[r²SCAN] V2GeC (P63/mmc): atomisation energy per atom = 5.73 eV atom⁻¹
[r²SCAN+D3] Ti2InC MAX phase (remark: without LO-TO splitting): top zone-centre optical mode = 644 cm⁻¹
[r²SCANh] CaZn2P2 (P-3m1): average volume per atom = 19.1 Å^3/atom; vs experiment: volume 19.31 Å³/atom (diffraction)
[vdW-DF3-opt2] bixbyite diindium trioxide (Ia-3, no. 206): unit-cell parameter a = 10.208 Å; vs experiment: a = 10.117 Å (cubic bixbyite)
[vdW-DF-cx] Ba2HgS5 (Pnma, no. 62): unit-cell parameter a = 12.118 Å, length of lattice vector b = 8.534 Å, c-axis lattice parameter = 8.274 Å; vs experiment: a = 12.19, b = 8.677, c = 8.371 Å (293 K, diffraction, on the paper's own axes)
[MS2] alpha-Ti (P63/mmc): longitudinal elastic wave velocity = 6.63 km/s, vT = 3.63 km/s, θD = 467 K; vs experiment: longitudinal speed of sound 6.05 km/s (iodide titanium crystal bar), transverse speed of sound 3182 m/s (293 K), Debye temperature 420 K (compiled low-temperature limit)
[GGA-PBE] perovskite YTiO3 (Pnma, no. 62): magnetization M = 0.20 μ_B/atom; vs experiment: saturation moment per atom 0.168 μB (orthorhombic GdFeO3-type perovskite, single crystal, 5 K, SQUID magnetometry)
[r²SCANh] rock-salt rubidium fluoride: ε(0) = 6.0; vs experiment: static permittivity 6.5 (NaCl structure, 300 K, 500 Hz to 20 MHz)
[G₀W₀@PBE] YSAG (yttrium scandium aluminium garnet), based on the r2SCAN crystal structure: calculated smallest direct band-gap energy Eg,dir = 6.77 eV; vs experiment: band gap 6.0 eV (garnet, 298 K)
[r²SCAN] pyrite ferrous disulfide: atomisation energy per atom = 4.03 eV atom⁻¹; vs experiment: cohesive energy 3.92 eV per atom (pyrite)
[vdW-DF2] chalcopyrite silver thioaluminate: unit-cell parameter a = 5.931 Å, c-axis lattice parameter = 10.537 Å; vs experiment: a = 5.7 Å (chalcopyrite, 300 K)
[r²SCAN0] Bi3O4Cl (C2/c, no. 15): calculated band gap = 4.80 eV; vs experiment: optical gap 2.79 eV (powder, indirect)
[LDA] hambergite (Be2(BO3)(OH)) (remark: of the electrons alone, at long wavelengths): refractive index = 1.65, refractive index anisotropy (Δn) = 0.0850; vs experiment: refractive index 1.5873 (hambergite, orthorhombic, at 589 nm, biaxial crystal), size of the birefringence 0.072 (hambergite, single crystal, at 589 nm)
[vdW-DF3-opt2] Fe2B2O5 (iron(II) pyroborate) (P-1, no. 2): average volume per atom = 9.6 Å^3/atom
[r²SCANh] AuCu3-type TmIn3: E_f = -0.49 eV atom⁻¹
[B3LYP] karelianite (divanadium trioxide) (remark: in its own antiferromagnetic order): magnetization M = 0.00 μ_B/atom
[vdW-DF2] CaO (burnt lime): C33 = 202 GPa, C44 = 75.3 GPa, C66 = 75.3 GPa; vs experiment: C44 81 GPa (single crystal, single-crystal ultrasonics)
[PBE0] Cs2ZnGe3S8 (P2_1/c, no. 14), based on the r²SCAN-rVV10 crystal structure (remark: it relaxed far from the starting structure): calculated smallest direct band-gap energy Eg,dir = 4.00 eV
[HSE06+D3] karrooite (magnesium dititanate): calculated smallest direct band-gap energy Eg,dir = 4.63 eV; vs experiment: band gap 3.6 eV (298 K)
[r²SCANh] α-quartz-type GaAsO4 (P3121): C33 = 99.4 GPa, C44 = 29.4 GPa, C66 = 16.8 GPa; vs experiment: C33 103.5 GPa (single crystal, Brillouin spectroscopy), C44 30.7 GPa (single crystal, Brillouin spectroscopy), C66 19.1 GPa (by Brillouin spectroscopy, on a single crystal)
[HSE] cotunnite-type strontium dihydride: E_f = -0.60 eV atom⁻¹; vs experiment: formation enthalpy -0.6222 eV/atom
[HSEsol] tetragonal cerium dicarbide (I4/mmm, no. 139): unit-cell parameter a = 3.832 Å, c-axis lattice parameter = 6.432 Å; vs experiment: a = 3.878, c = 6.488 Å
[PBE0] L12 CoPt3: spin moment of cobalt = 2.51 μ_B, spin moment of platinum = 0.37 μ_B; vs experiment: ordered moment 1.64 μB (Cu3Au type, for Co, atomically ordered), ordered moment 0.26 μB (for Pt, polarized neutron diffraction)
[PBE+D3] CaCu5-type LaNi5 (P6/mmm): average volume per atom = 13.9 Å^3/atom; vs experiment: volume 14.42 Å³/atom (diffraction)